DFT results

Within HSE06-D3//r²SCAN+rVV10, BMe3 adsorbed on hydroxylated anatase TiO2(001), with 4.7 terminal OH per nm² (coverage 0.78 per nm², intact) (remark: not checked against measurements; the real surface's reconstruction is left out) is found to have an adsorption energy (negative if bound) of -0.58 eV. Within rev-vdW-DF2, IrF(ads) → Ir(ads) + F(ads) on B-covered Ir(211) (16.4 B atoms/nm²) (1.09 nm² cell) (remark: this method missed its lab check on clean surfaces' barriers; the saddle has no imaginary mode on a rigid slab; the surface itself rearranges) is found to have an activation barrier from the adsorbed reactant of 0.58 eV and an energy of the transition state less that on the clean surface, both relative to the gas of -0.82 eV. Within rev-vdW-DF2, an ordered monolayer of the carboxylic acid C11H5F17O2 (R-COOH → RCOO* + ½ H2, R = 1H,1H,2H,2H-perfluorodecyl) on bare Cu(111) (2.6 molecules per nm², 1 per cell) (remark: this kind of calculation missed its lab check; such changes were mostly too negative) is found to have a change in work function on coating of -0.14 eV. Within PBE0-D3(BJ), gaseous AsBr3 is found to have a dipole moment of 1.19 D, a HOMO energy of -8.14 eV, a calculated HOMO-LUMO gap of 5.68 eV, a zero-point energy of 7.1 kJ/mol, a standard entropy at 298 K of 359 J/(mol K) and a harmonic wavenumber of the strongest infrared band of 288 cm-1. The reaction N-H* + MoOF4 → N-MoOF3* + HF on beta-Si$_3$N$_4$ (0001) with 6.0 OH and 6.0 NH groups per nm² (1.50 nm² cell) was studied in optB88-vdW//r²SCAN+rVV10 (remark: not checked against measurements; the gaseous product is hardly bound there; the slab has a lower form), where its reaction energy (from the separated reactants to the adsorbed products) equals 0.97 eV. Within ωB97M-V/SMD//B3LYP-D4 with no outer waters, the aqueous equilibrium [Co(SO4)(H2O)5] + SO4²⁻ ⇌ [Co(SO4)2(H2O)4]²⁻ + H2O (ligand, in any protonation state: sulfate) (remark: this method missed its lab check; the method's mean absolute error on like measurements is 8.1 log units) is found to have a log10 of the binding constant at 25 °C of 6.9 and a standard Gibbs energy of reaction at 25 °C of -39.3 kJ/mol. Within HSE06 on r²SCAN geometries, an O atom (bonded to 4 In at 2.11 to 2.37 Å) (the higher in coupling of 2 such) in amorphous form of In$_2$O$_3$ (defect-free, quenched sample 1) (remark: such values missed their lab check; a learned potential made the glass) is found to have a quadrupole coupling C_Q of ¹⁷O of 1.61 MHz. A defect pair of an Al dopant on a Zr site and the H interstitial in monoclinic zirconia (P2$_1$/c) (charge -2, C1 symmetry, local vibrational mode: the 3rd highest of 3) was studied in PBEsol at r²SCAN's lattice, where its harmonic wavenumber (72-site cell, one k-point) equals 935 cm-1. the reaction Co(CO)3(NO)(g) + Al(CH3)3(g) → CoAl(s) + HCN(g) + 4 CO(g) + 2 H2(g) + CH4(g) was studied in ωB97M-V with measured sublimation enthalpies and rev-vdW-DF2's formation energy of the solid (remark: this method missed its lab check), where its reaction enthalpy at 298 K equals -1.36 eV. Experimentally, Zr3Al2 (P42/mnm) has a formation enthalpy of -245 kJ/mol (tetragonal Al2Zr3 type (tP20), 298 K, solution calorimetry in liquid Al). Zr$_3$Al$_2$ (P4$_2$/mnm) was studied in RPBE//rev-vdW-DF2, where its formation energy equals -0.40 eV/atom. one Mo atom on free-standing monolayer GaSe with one Se vacancy in the upper face was studied in r²SCAN+rVV10 (remark: not checked against measurements; the top is a crossing of two electronic states; leaving the opening costs more), where its barrier to pass through the sheet from its deepest site equals 4.12 eV. An O atom (bonded to 1 In and 2 Ga; 2.90 Å from the defect) at interstitial H (charge +1; as a hydroxyl; nearest metals In at 2.5 Å, In at 2.7 Å, In at 2.7 Å, Zn at 2.7 Å and Ga at 2.7 Å) in amorphous InGaZnO4 (cooled at 3 K/ps) was studied in r²SCAN (remark: not checked against measurements; a learned potential made the glass; without the cell's charged background, about 0.2 eV higher per unit of positive charge; with the core hole its sign may differ), where its initial-state O 1s binding-energy shift (relative to its element's mean in the defect-free film) equals 0.57 eV and its initial-state O 1s binding-energy shift (relative to the same atom without the defect) equals 0.11 eV. Within ωB97M-V//ωB97X-D3(BJ), the gas-phase dissociative ionization e⁻ + Sr(allyl)2 → Sr(allyl) + allyl⁺ + 2 e⁻ (remark: not checked against measurements) is found to have a thermochemical threshold energy at 0 K of 10.51 eV. Within RPBE-D3//r²SCAN+rVV10, NH2 adsorbed on bare InP(110) (coverage 0.68 per nm², intact) (remark: the same calculation in r2SCAN+rVV10 missed its lab check) is found to have an adsorption energy (negative if bound) of -1.66 eV. Within HSE, a defect pair of substitutional N and substitutional Si in germanium (Ge) (at the measured lattice, charge 0, Cs symmetry, local vibrational mode: the 2nd highest of 5) is found to have a harmonic wavenumber (64-site cell, one k-point) of 496 cm-1. In on Hf's site near the interface of amorphous HfO2 on amorphous InGaZn4O7 (0.7 Å into the amorphous HfO2 from interface 1, at a site bonded to 5 O, Fermi level at the VBM of amorphous InGaZn4O7, against tetragonal In and hcp Hf) was studied in HISS (remark: one site in one model; a hybrid's energy for a metal is a doubtful reference; not checked against measurements), where its formation energy (charge +1) equals 5.30 eV, its formation energy (charge 0) equals 7.48 eV and its formation energy (charge -1) equals 9.41 eV.